Computed values

## Zr5TaRu8Ga2 in No. 10, (100) in-plane biaxial strain of +2.4%
r2SCAN+SOC results
density of states within about 0.4 eV of the Fermi level: 0.302 states/eV per atom

## Cr3Fe in No. 63, -2.4% biaxial strain parallel to (001), zero out-of-plane strain
PET-OMat-S (machine-learned potential) results
energy relative to the unstrained cell: 19.64 meV/atom
mean in-plane stress, positive in tension: -12.33 GPa

## BaGaCuS3 in No. 63
r2SCANh results
calculated smallest direct gap: 0.636 eV

## Ti7Pb in No. 139
DFT (PBEsol) results
calculated band gap: 0.00 eV

## ZrV2Te4 in No. 8
HSE06 hybrid DFT results
calculated smallest direct gap: 0.388 eV
largest spin moment on one atom: 2.551 μB

## Sr2AgO2I in No. 166
SOGGA results
remark: doubtful
electron effective mass: 0.54 electron masses

## CaIn2GeCl6 in No. 146
MS2 results
remark: doubtful
hole mass (harmonic mean over directions): 3.768 m_e

## Fe2CoGe in No. 216
rMS-RPBEl results
density of states within about 0.2 eV of the Fermi level: 0.418 states/eV per atom
mean Fermi velocity: 4.112 10⁵ m/s
spin polarisation near the Fermi level: 38.48 %
largest spin moment on one atom: 2.703 μB

## HfZr2TiTe8 in No. 10, at a pressure of 2 GPa
rVV10 results
density of states within about 0.4 eV of the Fermi level: 0.406 states/eV per atom

## W2TiS6 in No. 187
optB88-vdW results
density of states within about 0.2 eV of the Fermi level: 0.179 states/eV per atom

## CoIn6 in P4/mmm
DFT (PBEsol) results
density of states within about 0.2 eV of the Fermi level: 0.626 states/eV per atom

## Y4Rh2Co2BC in I4/mmm, -1.5% uniaxial strain along [001], other dimensions held
HSE06 hybrid DFT results
remark: doubtful
energy relative to the unstrained cell: 3.880 meV/atom
uniaxial stress, positive in tension: -4.748 GPa

## MnFe5Ga4 in No. 123
DFT (PBEsol) results
remark: doubtful
longest distance from Fe to its first shell of neighbours: 2.932 Å

## V3CrAl2C2 in P3m1
DFT (PBEsol) results
lattice constant a: 2.873 Å
lattice constant c: 12.91 Å
density: 5.089 g/cm³
mean distance to the nearest neighbour: 2.158 Å

## Sb2SeO6 in No. 68
DFT (PBEsol) results
remark: doubtful
hole mass (harmonic mean over directions): 1.482 m_e

## Bi2SnO5 in No. 36
r2SCAN meta-GGA results
formation energy: -1.44 eV per atom

## Sr6Pt2Au in No. 162
DFT (PBEsol) results
remark: doubtful: the k-mesh, or the interpolation on it, may be too coarse
density of states within about 0.2 eV of the Fermi level: 0.508 states/eV per atom

## CaMgPH in No. 166
HSE06 hybrid DFT results
volume: 18.5 Å³ per atom

## Ba2OTe in No. 129
r2SCAN meta-GGA results
volume: 32.3 Å³ per atom
expt.: volume = 31.49 Å³/atom (200 K, diffraction)

## zircon-type ScVO4 in No. 141, uniaxial strain ε = -3.6% along [001]
vdW-DF3-opt2 results
energy relative to the unstrained cell: 12.98 meV/atom
uniaxial stress, positive in tension: -10.11 GPa

## TiGeSe in No. 129
PET-MAD-S 1.6 (machine-learned potential) results
lowest optical phonon at the zone centre (negative if imaginary): 104.6 cm⁻¹

## HfZr4Zn5 in No. 123, uniaxial strain ε = -0.8% along [100]
HSE06 hybrid DFT results
density of states within about 0.2 eV of the Fermi level: 0.197 states/eV per atom
energy relative to the unstrained cell: 0.276 meV/atom
uniaxial stress, positive in tension: -0.619 GPa

## YI3, 2D slab
r2SCAN meta-GGA results
ionization energy: 6.04 eV

## CuVO3 in No. 204
PBEsol+DMFT results
largest lasting moment of a d shell in the paramagnet: 0.645 μB
largest instantaneous moment of a d shell: 1.531 μB
mass enhancement of the quasiparticles: 3.204